crystal; space group; system; theory; remark; result; lab value
GaAl₃BAs₅; R3m; -; PBEsol; doubtful: the gap is so narrow that the bands may be crossed or inverted; computed band gap 0.1 eV; -
zinc(II) fluoride (ZnF₂); P6₂22; -; PBE+D3(BJ); -; harmonic mean of the directional hole effective masses 2.083 m0; -
zinc telluride (ZnTe); P6₂22; neutral V(Zn), 24-atom host supercell; PBEsol; -; "mean radial displacement of the defect's first coordination shell (positive outward) -0.137 angstrom; maximum host-atom displacement Δr_max 0.171 angstrom"; -
PdPb2; I4/mcm; Ag substituting for Pd, 1 in 8; rSCAN; -; density of states N(E) averaged over approximately EF ± 0.4 eV 0.445 states/eV per atom; -
GaAlPSb; R3m; neutral Sb-on-Al antisite, 28-atom cell; PBEsol; -; density of states N(E) averaged over approximately EF ± 0.4 eV 0.124 states/eV per atom; -
Hf₅C₂N₃; C2/m; -; r2SCAN; -; density of states N(E) averaged over approximately EF ± 0.4 eV 0.210 states/eV per atom; -
YSc2In3N6; C2/m; -; r2SCAN; -; minimum interatomic distance 2.224 angstrom; -
GeZrO₄; Cmmm; -; rigid-ion Morse (force field); -; cell volume per atom 11 Å^3/atom; GeZrO4 (I41/a): volume 10.41 Å³/atom (diffraction)
AgCoAl; I4mm; (100) surface, 8.7 Å film; PBE; doubtful: it includes the strain energy of another functional's geometry; surface energy per unit area 1.6 J/m²; -
cesium silicofluoride (Cs₂SiF₆); Fm3̄m; (110) facet, slab thickness = 9.4 Å; HSE06@PBE; -; conduction band minimum below the vacuum level 1.2 eV; -
barium tellurite (BaTeO₃); P2₁/m; (001) facet, slab thickness = 6.8 Å; SCAN; -; E_vac − E_VBM 5.3 eV; -
InAlPAs; Pm; -; PET-OMat-S (machine-learned potential); -; "GH 34.51 GPa; modulus of elasticity (Hill average) 87.61 GPa; In₂PAs–Al₂PAs mixing energy (Pmn21 endmembers as reference) 12.74 meV atom⁻¹"; -
Cs₂SiCl₂F₄; I4/mmm; -; LDA; -; harmonic mean of the directional hole effective masses 1.647 m0; -
GaScN₂; P4/mmm; -; r2SCAN; doubtful; density of states N(E) averaged over approximately EF ± 0.4 eV 0.015 states/eV per atom; -
Fe2HfO4; Fd-3m; -; PBE; -; total magnetic moment per atom 1.1 Bohr magnetons per atom; -
Sn3Ge2SiN8; Imm2; Al substituting for Ge, 1 in 4; r2SCAN; -; "length of lattice vector a 6.043 angstrom; b lattice parameter 6.104 angstrom; lattice parameter c 8.548 angstrom; average bond length at the dopant site (6 nearest neighbors) 2.061 angstrom; relative variation of the volume per atom -0.372 %"; -
Y₄As₂S₃; P6̄m2; -; HSE03; doubtful: the k-points may have missed a band edge, or a crossing of bands; "computed widest DOS gap near the Fermi level EF 0.456 eV; computed E_LUMO − E_HOMO 0.456 eV"; -
La₂GeBr₂; R3̄m; free-standing 2D crystal, 2-layer slab; PBE0@PBE; -; computed band gap 1.4 eV; -
Zn₃MgO₄(010) slab; Cm; slab thickness = 4.9 Å; LDA; -; E_vac − E_VBM 6.1 eV; -
FeNi(112̄0) slab; P6̄m2; slab thickness = 8.6 Å; PBEsol; -; E_vac − EF 4.4 eV; -
titanium orthosilicate (TiSiO₄); F4̄3m; neutral Si(Ti), 24-atom cell, chemical potentials of the pure elements; WC; doubtful: it includes the strain energy of another functional's geometry; defect formation energy 1.2 eV; -
ScInAlN3; P3m1; neutral In vacancy, 24-atom cell, from the pure elements; r2SCAN; doubtful: it includes the strain energy of another functional's geometry; defect formation energy 4.9 eV; -
AuLiS; Fddd; neutral Liᵢ, 24-atom cell, chemical potentials of the pure elements; PBEsol; doubtful: it includes the strain energy of another functional's geometry; defect formation energy 0.0 eV; -
MgNi2P; Pnma; (100) surface, 6.4 Å film; PBE; -; density of states N(E) averaged over approximately EF ± 0.2 eV 0.383 states/eV per atom; -
matlockite-type SrFBr; -; -; PBE0@PBE; -; computed band gap 7.1 eV; -
In2O3; C2/m; (110) surface, 12.7 Å film; rev-vdW-DF2; doubtful: it includes the strain energy of another functional's geometry; surface energy per unit area 1.4 J/m²; -
ScGe2SbTe5; P3m1; Hf substituting for Sc, 1 in 4; rev-vdW-DF2; -; "length of lattice vector a 4.198 angstrom; lattice parameter c 17.19 angstrom; average bond length at the dopant site (6 nearest neighbors) 2.919 angstrom; relative variation of the volume per atom -0.035 %"; -
h-scandium(III) nitride; P6₃/mmc; Ga(Sc), 1 of 16 replaced; PBEsol; -; "length of lattice vector a 3.671 angstrom; lattice parameter c 4.457 angstrom; average bond length at the dopant site (5 nearest neighbors) 2.136 angstrom; relative variation of the volume per atom -0.983 %"; -
barium silicide (BaSi₂); P6/mmm; -; PBE; -; density of states N(E) averaged over approximately EF ± 0.4 eV 0.521 states/eV per atom; -
hcp zinc metal(0001) slab; -; slab thickness = 12.4 Å; PBE+D3(BJ); -; density of states N(E) averaged over approximately EF ± 0.2 eV 0.222 states/eV per atom; -
beta-quartz-type beryllium difluoride; -; Ga(Be), 1 of 9 replaced; PBEsol; -; total spin magnetic moment of the cell 1 μB; -
HfTiVMoO8; P2; -; PBEsol; doubtful: the cell and its end members may not have kept one structure; HfTiV₂O₈–HfTiMo₂O₈ mixing energy (P2 endmembers as reference) -16.70 meV atom⁻¹; -